Cd2SeTe in P3m1 by DFT (PBEsol) => volume 30.9 Å³/atom
Ge5Si2C in No. 156, +0.5% isotropic strain within the (0001) plane by DFT-LDA => volume 19.0 Å³/atom
HfSi3C3Sn in No. 156 by rev-vdW-DF2 => volume 14.1 Å³/atom
CoMnO3 in No. 148, -0.8% isotropic strain within the (0001) plane by DFT (PBEsol) (remark: not the ground state) => volume 9.2 Å³/atom
AgNbO3 in No. 161 by BLYP => volume 13.2 Å³/atom; vs experiment: AgNbO3 (Pbcm): volume = 12.15 Å³/atom (292 K, diffraction)
geikielite (MgTiO3) in No. 148 by PET-OMAD-S+D3(BJ) (machine-learned potential) => volume 10.0 Å³/atom; vs experiment: volume = 10.26 Å³/atom (diffraction)
Cu2ScGaO4 in No. 164 by DFT (PBE) => volume 12.2 Å³/atom
Sn2Ge3Si3 in P3m1, at 8 GPa by DFT (PBEsol) => volume 22.0 Å³/atom
rock-salt YAs in No. 225 by DFT (PBE) => volume 24.8 Å³/atom; vs experiment: volume = 24.21 Å³/atom (diffraction)
cubic PbHfO3, P = 6 GPa by DFT (PBE) => volume 13.8 Å³/atom; vs experiment: PbHfO3 (Pbam) at ambient pressure: volume = 14.12 Å³/atom (diffraction)
TaNbP2 in No. 7, +0.75% isotropic strain within the (001) plane by DFT (PBEsol) => volume 15.7 Å³/atom
cubic HfO2 by DFT-LDA => volume 10.3 Å³/atom; vs experiment: volume = 11.15 Å³/atom (diffraction)
CsCl-type ZnAg by CHGNet 0.3.0 (machine-learned potential) => volume 16.1 Å³/atom; vs experiment: volume = 15.72 Å³/atom (diffraction)
Li2TaNbO6 in No. 146, P = 6 GPa by DFT (PBE) => volume 10.4 Å³/atom
Hf2ZrGeO8 in No. 25 by DFT (PBE) => volume 11.2 Å³/atom
GeSiCSn in No. 25, P = 16 GPa by DFT (PBEsol) => volume 15.7 Å³/atom
MoVC2 in No. 166 by SCAN => volume 9.6 Å³/atom
tetragonal K2SnCl6 in No. 128 by DFT (PBE) => volume 30.2 Å³/atom; vs experiment: volume = 27.61 Å³/atom (diffraction)
Ag2I3 in No. 167, P = 3 GPa by DFT (r2SCAN) => volume 29.9 Å³/atom
ZrAl2Ge in No. 25 by DFT (PBE) => volume 18.2 Å³/atom
CuI in No. 156, -2% isotropic strain within the (0001) plane by r²SCAN+D3(BJ) => volume 25.3 Å³/atom; vs experiment: unstrained CuI (F-43m): volume = 27.74 Å³/atom (diffraction)
SnPbGe2 in P-4m2, +1.5% uniaxial strain along [100] by DFT (PBE) => volume 31.9 Å³/atom
NiFe in No. 166, +0.5% isotropic strain within the (0001) plane by DFT (PBEsol) => volume 10.8 Å³/atom; vs experiment: unstrained NiFe (P4/mmm): volume = 11.49 Å³/atom (diffraction)
delta-Ni5Ga3 by DFT (r2SCAN) => volume 11.5 Å³/atom; vs experiment: volume = 11.92 Å³/atom (diffraction)